DFT results

compound	space group	case	experiment	functional	remark	result
WMoGe2Si2	Cm	+2% biaxial strain in the (001) plane	-	AM05	-	mean atomic volume 14.5 Å³/atom
trigonal GaB$_3$N$_2$P$_2$	P3m1, #156	-	-	rev-vdW-DF2	-	mean atomic volume 14.1 Å³/atom
triclinic V$_2$O$_5$	P$\bar{1}$, #2	-	-	PET-OMAD-S+D3(BJ) (machine-learned potential)	-	polycrystalline shear modulus in the Voigt-Reuss-Hill approximation 26.50 GPa; aggregate Young's modulus Y (VRH) 70.97 GPa; energy difference ΔE with respect to the Pmmn phase 31.79 meV atom⁻¹
tetragonal CrReO$_6$	P4mm, #99	-	-	PET-OMat-S (machine-learned potential)	doubtful: it relaxed to a cell whose proportions differ from the given one's by over 8%	mean atomic volume 14.9 Å³/atom
tetragonal BaPbSn$_2$O$_6$	P4/mmm, #123	uniaxially strained by +1.6% along [110]	-	MACE-MPA-0 (machine-learned potential)	-	energy relative to the unstrained structure 2.239 meV atom⁻¹; uniaxial stress (+ tensile, − compressive) 3.108 GPa
trigonal PbV$_5$Ge$_6$	P3m1, #156	-	-	PBE	doubtful: the cell's symmetry or starting geometry may have kept it from a lower structure	ρ$_{calc}$ 5.731 g/cc; mean nearest-neighbor separation 2.462 Å; a-axis lattice constant 4.278 Å; c lattice constant 16.41 Å; ⟨d⟩ from the V site to its 4 NNs 2.461 Å
orthorhombic MgMn$_2$O$_4$	Fddd, #70	-	-	WC	doubtful: it includes the strain energy of another functional's geometry	E$_{form}$ -2.17 eV per atom
monoclinic Mg$_2$ZnCl$_6$	C2/m, #12	-	-	r2SCAN+D3(BJ)	-	theoretical electronic band gap 5.37 eV
MgZn3O4	Amm2	+2% uniaxial strain along [100], other dimensions held	-	PBE	-	electron effective mass m* 0.21 m_e
orthorhombic MoCrO$_6$	Amm2, #38	biaxially strained by +1.2% in the (001) plane	-	PET-OMAD-S (machine-learned potential)	-	mean atomic volume 13.9 Å³/atom
tetragonal RbYCr$_2$O$_6$	P4/mmm, #123	magnetic ordering: ferromagnetic	-	HSE06	-	magnetic moment per atom 0.40 μB/atom
tetragonal ordered Mg$_{0.5}$Zn$_{0.5}$O	I$\bar{4}$2d, #122	biaxially strained by +1% in the (100) plane	-	PBEsol	-	wavenumber of the lowest-lying optical phonon at the Brillouin zone centre (negative if imaginary) 147.6 cm-1; average electronic part of the relative permittivity 3.774; orientationally averaged refractive index in the long-wavelength limit 1.943
O3-type NaCrS2	R-3m	-1% biaxial strain in the (0001) plane	unstrained NaCrS2 (O3-type layered, rhombohedral, R-3m): ordered moment 3 μB (for Cr, quoted experimental value)	PBE	-	largest local magnetic moment (spin contribution) 2.712 Bohr magnetons
Sn2S3Se	P3m1	-	-	PBE	-	theoretical electronic band gap 0.51 eV
monoclinic ordered Mg$_{0.4}$Zn$_{0.6}$O	Cm, #8	biaxially strained by -2.4% in the (001) plane	-	rigid-ion Morse (force field)	-	energy relative to the unstrained structure 5.140 meV atom⁻¹; mean in-plane stress σ$_∥$ (positive = tensile) -2.954 GPa
monoclinic ordered Hf$_{0.5}$Zr$_{0.5}$Ta$_{1.5}$Nb$_{0.5}$C$_3$	Cm, #8	-	-	r2SCAN	-	mean atomic volume 11.6 Å³/atom
tetragonal LiBi	P4/mmm, #123	-	band gap 0 eV (α, L1_0, a metal, no gap)	optB88-vdW	-	theoretical electronic band gap 0.00 eV
orthorhombic NbVN$_2$	Pmm2, #25	uniaxially strained by -1% along [100]	-	MACE-MPA-0 (machine-learned potential)	-	mean atomic volume 9.9 Å³/atom
tetragonal ordered Mg$_{0.8}$Cd$_{0.2}$O	I4/mmm, #139	-	-	PBEsol	-	E$_{form}$ -2.36 eV per atom
orthorhombic In$_3$NAs$_2$	Imm2, #44	biaxially strained by +3% in the (001) plane, cell otherwise fixed	-	PBEsol	-	energy relative to the unstrained structure 18.17 meV atom⁻¹; mean in-plane stress σ$_∥$ (positive = tensile) 4.116 GPa
body-centered tetragonal Sn	I4/mmm, #139	uniaxially strained by -2.4% along [100]	-	AM05	-	N(E) within ~0.2 eV of E$_F$ 0.534 states/eV per atom; Fermi-surface average of v$_F$ 15.27 10⁵ m/s; uniaxial stress (+ tensile, − compressive) -0.714 GPa
rhombohedral Ga$_2$Al$_5$P$_2$As$_5$	R3m, #160	uniaxially strained by -1.5% along [1$\bar{1}$00]	-	PBE	-	a-axis lattice constant 3.970 Å; c lattice constant 68.90 Å; ρ$_{calc}$ 3.729 g/cc; mean nearest-neighbor separation 2.431 Å; shortest Al–neighbor distance in the first coordination shell 2.387 Å; first-shell Al bond distance (max.) 2.480 Å
trigonal Cr$_3$NiPb$_4$	P$\bar{3}$m1, #164	-	-	PBEsol	-	magnetic moment per atom 1.16 μB/atom
orthorhombic Al$_2$NbC$_3$	Immm, #71	-	-	PET-OMAD-S (machine-learned potential)	without LO-TO splitting	highest-frequency Γ mode without LO–TO splitting 697 cm-1
tetragonal LiInSe$_2$	P$\bar{4}$m2, #115	-	-	PBEsol	-	elastic stiffness coefficient c$_{13}$ 27.72 GPa; elastic stiffness coefficient c$_{33}$ 41.22 GPa; elastic stiffness coefficient c$_{44}$ 16.27 GPa; VRH Poisson's ratio 0.330; longitudinal sound velocity v$_l$ (polycrystalline) 3.451 km/s; polycrystalline transverse sound velocity 1.740 km/s
tetragonal RbGaCuAs$_2$	P$\bar{4}$m2, #115	external pressure of 2 GPa	-	LDA	doubtful	N(E) within ~0.2 eV of E$_F$ 0.197 states/eV per atom
L12 AuCu$_3$	-	-	volume 13.08 Å³/atom (diffraction)	r2SCAN	-	mean atomic volume 13.1 Å³/atom
cubic GaSb	Pa$\bar{3}$, #205	-	-	rev-vdW-DF2	-	mean atomic volume 26.8 Å³/atom
orthorhombic ordered Ge$_{0.5}$Si$_{0.5}$O$_2$	P2$_1$2$_1$2, #18	-	-	r2SCAN+rVV10	doubtful: it includes the strain energy of another functional's geometry	E$_{form}$ -2.41 eV per atom
tetragonal CuMnAs	P4/nmm	+1.5% biaxial strain in the (001) plane	CuMnAs (P4/nmm): a = 3.82, c = 6.318 Å (film, X-ray diffraction)	PBE	-	a-axis lattice constant 3.739 Å; c lattice constant 6.350 Å; ρ$_{calc}$ 7.235 g/cc; mean nearest-neighbor separation 2.465 Å; shortest Mn–neighbor distance in the first coordination shell 2.427 Å; first-shell Mn bond distance (max.) 2.889 Å
tetragonal Pd$_8$In$_2$Se	P4/mmm, #123	shear strain of +2.25% between the [100] and [001] directions	-	optB88-vdW	-	N(E) within ~0.4 eV of E$_F$ 0.346 states/eV per atom
SnSSe	-	2D sheet, +3% in-plane biaxial strain	-	HSE06@PBE	-	E$_{vac}$ − E$_{VBM}$ 6.83 eV